First-principles data

We ran rVV10 on a Ni-on-In substitution (Ni_In) (3-fold site) in In3Se4 in R-3m (1 out of 12) and found that its near-Fermi-level density of states (DOS, window half-width ≈ 0.4 eV) is 0.223 states/eV per atom, its spin polarization ratio near the Fermi energy is 5.21 % and its largest on-site spin moment is 0.927 Bohr magnetons. When the (11-20) surface of CaYS2 in P63/mmc (9.7-Å-thick slab) is calculated with SG4, the work function φ is 2.41 eV. When the (10-10) surface of IrAl2 in P-62m (18.4-Å-thick slab) is calculated with HISS, the near-Fermi-level density of states (DOS, window half-width ≈ 0.2 eV) is 0.246 states/eV per atom. When Y2ScInN4 in C2/m is calculated with DFT (r2SCAN), the calculated maximum bandgap in the neighbourhood of the Fermi energy is 1.324 eV and the calculated HOMO-LUMO gap is 1.324 eV. We ran DFT-PBEsol on MgZr3Sc3Sn in Pm and found that its E_f is -0.20 eV/atom. When a neutral missing Nb atom (v_Nb) (site 2 of 5) in Nb12Al3Sn in Pmmm (relative to the pure elements, supercell of 32 atoms) is calculated with hybrid DFT (HSE06) (remark: doubtful: it includes the strain energy of another functional's geometry), the formation energy is 2.31 eV. We ran MS-B86bl on a Mo-on-Fe substitution (Mo_Fe) in Mn3Fe2Ge3 in P63/mcm (1 out of 8) (remark: doubtful: it includes the strain energy of another functional's geometry) and found that its energy of substitution is 0.28 eV. When the (110) surface of InSn in I41/amd (8.6-Å-thick slab) is calculated with PET-OMat-S (machine-learned potential), the surface energy σ is 0.33 J m⁻². We ran r2SCAN+D3(BJ)+SOC on the (110) surface of MgZrPtPd in F-43m (9.2 Å film) (remark: doubtful: it includes the strain energy of another functional's geometry) and found that its surface energy σ is 1.79 J m⁻². We ran r2SCAN+D3(BJ)-ATM on the (001) surface of KScTi2O6 in C2/c (11.7-Å-thick slab) and found that its IP is 6.28 eV. We ran DFT-PBEsol on a neutral missing Sr atom (v_Sr) in Sr2Zn3Ga5 in P-4m2 (relative to the pure elements, supercell of 30 atoms) and found that its formation energy is 3.27 eV. We ran DFT (r2SCAN) on the (100) surface of LaIrPtSi2 in P4/nmm (8.4-Å-thick slab) and found that its surface energy σ is 1.61 J m⁻². We ran DFT-PBEsol on a Sc-on-Ti substitution (Sc_Ti) (next to 12 Nb and 2 Ti) in Ti3Nb13 in Amm2 (1 out of 6) and found that its near-Fermi-level density of states (DOS, window half-width ≈ 0.4 eV) is 1.459 states/eV per atom. When zirconium trisulfide in P21/m is calculated with r2SCAN+D3(BJ), the nearest-neighbor distance averaged over S atoms is 2.241 Å. We ran hybrid DFT (HSE06) on Ni3Fe in P63/mmc (remark: doubtful: the run may have ended in a false, metastable or unconverged electronic or spin state) and found that its net magnetization is 1.36 μB/atom. In the lab, Ni3Fe (Pm-3m) shows a saturation moment per atom of 1.183 μB (magnetic induction). When the (001) surface of InHBr in C2/m (13.4-Å-thick slab) is calculated with rev-vdW-DF2, the CBM depth below vacuum is 3.11 eV. When the (11-20) surface of CoNi2InSb in P-6m2 (4.1-Å-thick slab) is calculated with DFT-PBEsol, the surface energy σ is 1.27 J m⁻². We ran hybrid DFT (HSE06) on Mg2NiSi in P63/mmc and found that its near-Fermi-level density of states (DOS, window half-width ≈ 0.2 eV) is 0.284 states/eV per atom. When Pb substituting for In in InGaAl2P4 in Amm2 (1 in 4) is calculated with r2SCAN+rVV10, the calculated maximum bandgap in the neighbourhood of the Fermi energy is 0.946 eV and the calculated HOMO-LUMO gap is 0.000 eV. We ran optB88-vdW on the (110) surface of AuAgSb in F-43m (13.6-Å-thick slab) and found that its near-Fermi-level density of states (DOS, window half-width ≈ 0.2 eV) is 0.396 states/eV per atom. When a (001) film of Ag4Cu (about 9 Å thick ({111} on the underlying cubic axes), with Zn for the outermost Ag) is calculated with WC (remark: doubtful), the near-Fermi-level density of states (DOS, window half-width ≈ 0.2 eV) is 0.343 states/eV per atom. When a neutral missing Zr atom (v_Zr) in CuZrI6 in C2 (relative to the pure elements, supercell of 32 atoms) is calculated with rVV10 (remark: doubtful), the formation energy is 5.89 eV. We ran DFT (r2SCAN) on a neutral Se-on-S antisite (next to 2 Mo and 1 W) in WMo3S2Se6 in Pm (24-atom cell, from the pure elements) (remark: doubtful: it includes the strain energy of another functional's geometry) and found that its formation energy is 0.44 eV. We ran DFT (r2SCAN) on the (110) surface of PdAgZn2 in P4/mmm (6.0-Å-thick slab) (remark: doubtful: it includes the strain energy of another functional's geometry) and found that its surface energy σ is 1.21 J m⁻².